DFT results

Formula  Space group  System  Method  Remark  Result  measured
GaClF$_{2}$  #12  -  r²SCAN+rVV10  -  calculated E$_{g}$ (direct) 5.22 eV  -
Ti$_{2}$HO  #164  -  r2SCAN meta-GGA  -  bulk elastic modulus 204 GPa  -
CuMn2F6  Cc  -  r²SCAN+U  -  theoretical density 4.53 g/cm³  -
LaTaO$_{4}$  #11  -  HSE06 hybrid DFT  -  calculated E$_{g}$ (direct) 4.02 eV; theoretical density 7.56 g/cm³; formation energy ΔE$_{cp}$ relative to the most competing phases 134 meV atom⁻¹  -
Cr$_{2}$VO$_{7}$  #2  -  r²SCAN+U  the magnetic order is undecided  magnetic moment 0.00 μB per atom  -
TaWB2  Pmmn  -  DFT (PBE)  -  magnetic moment 0.00 μB per atom  -
Ba2CuO2Cl  R-3m  -  r²SCAN+rVV10  -  theoretical density 4.56 g/cm³; formation energy ΔE$_{cp}$ relative to the most competing phases -11 meV atom⁻¹; crystal binding energy relative to isolated atoms 4.98 eV/atom  -
BiSI  P3m1  -  rev-vdW-DF2  -  atomic volume 32.7 A^3/atom  BiSI (Pnma): volume 29.62 Å³/atom (diffraction)
CaOsSi  #129  no spin  r2SCAN meta-GGA  -  theoretical density 7.07 g/cm³; crystal binding energy relative to isolated atoms 5.50 eV/atom; D(E$_{F}$) 0.375 per eV per atom  -
VH$_{2}$P$_{3}$O$_{10}$  #14  -  r²SCAN+U  -  theoretical density 2.72 g/cm³; formation energy ΔE$_{cp}$ relative to the most competing phases -4 meV atom⁻¹  -
Ra$_{2}$YNbO$_{6}$  #225  -  r²SCANh  -  calculated E$_{g}$ 4.34 eV  -
SrCo$_{2}$H$_{6}$  #123  -  r2SCAN meta-GGA  -  ΔH$_{f}$ -0.09 eV/atom  -
TiMo$_{2}$C$_{2}$  #62  -  DFT (PBEsol)  -  magnetic moment 0.00 μB per atom  -
RbBi$_{2}$IF$_{6}$  #164  -  r2SCAN meta-GGA  -  high-frequency dielectric constant ε$_{∞}$ (r2SCAN) 3.73  -
Ba2BiVO6  Cmc21  -  r2SCAN meta-GGA  -  theoretical density 5.56 g/cm³; formation energy ΔE$_{cp}$ relative to the most competing phases 44 meV atom⁻¹; crystal binding energy relative to isolated atoms 5.45 eV/atom  -
Cs$_{2}$Li$_{2}$SnO$_{4}$  #2  -  r2SCAN meta-GGA  -  atomic volume 18.1 A^3/atom  -
SrCdOsO$_{5}$  #15  transition: Néel  r²SCAN fit to orders  -  Néel temperature in the mean-field approximation from a fit to the energies of magnetic configurations 240 K; Weiss temperature θ from a fit to spin-configuration energies -213 K; magnon bandwidth from energy mapping 66 meV; magnon velocity from energy mapping 32.4 km s⁻¹  -
MgAlH$_{4}$(BH$_{4}$)  #3  -  r²SCAN+rVV10  -  ΔH$_{f}$ -0.07 eV/atom  -
CrV$_{4}$N$_{5}$  #38  -  DFT (PBE)  -  magnetic moment 0.00 μB per atom  -
LuYF$_{6}$  #2  -  r2SCAN meta-GGA  -  calculated E$_{g}$ 8.78 eV  -
Gd$_{2}$CuO$_{4}$  #139  -  r2SCAN meta-GGA  -  ΔH$_{f}$ -2.88 eV/atom  -
CsCoCrSe$_{3}$  #63  -  r²SCAN+rVV10  -  theoretical density 5.28 g/cm³; crystal binding energy relative to isolated atoms 3.78 eV/atom; D(E$_{F}$) 0.245 per eV per atom  -
Hg$_{3}$Au$_{2}$S$_{4}$  #121  -  r²SCAN+rVV10  -  atomic volume 25.0 A^3/atom  -
Ra(PF$_{6}$)$_{2}$  #115  -  r²SCAN+rVV10  -  magnetic moment 0.00 μB per atom  -